Computed values

Compound  Symmetry  System  Method  Theoretical minimum direct band gap [eV]  expt.
rhombohedral ordered In<sub>0.4</sub>Al<sub>0.6</sub>N  R3m  at 20 GPa  GW (G0W0@HSE06)  2.788  -
Pb2SnS3  Immm  -  HSE06  0.377  -
tetragonal CaKBN<sub>2</sub>  I-4m2  -  PBE0  3.235  -
hexagonal SrO (strontium oxide)  P6<sub>3</sub>/mmc  input structure in space group P63/mmc  HSE06  4.009  SrO (Fm-3m): smallest direct gap 5.79 eV (at X, at an unstated temperature, by optical measurements, on a single crystal)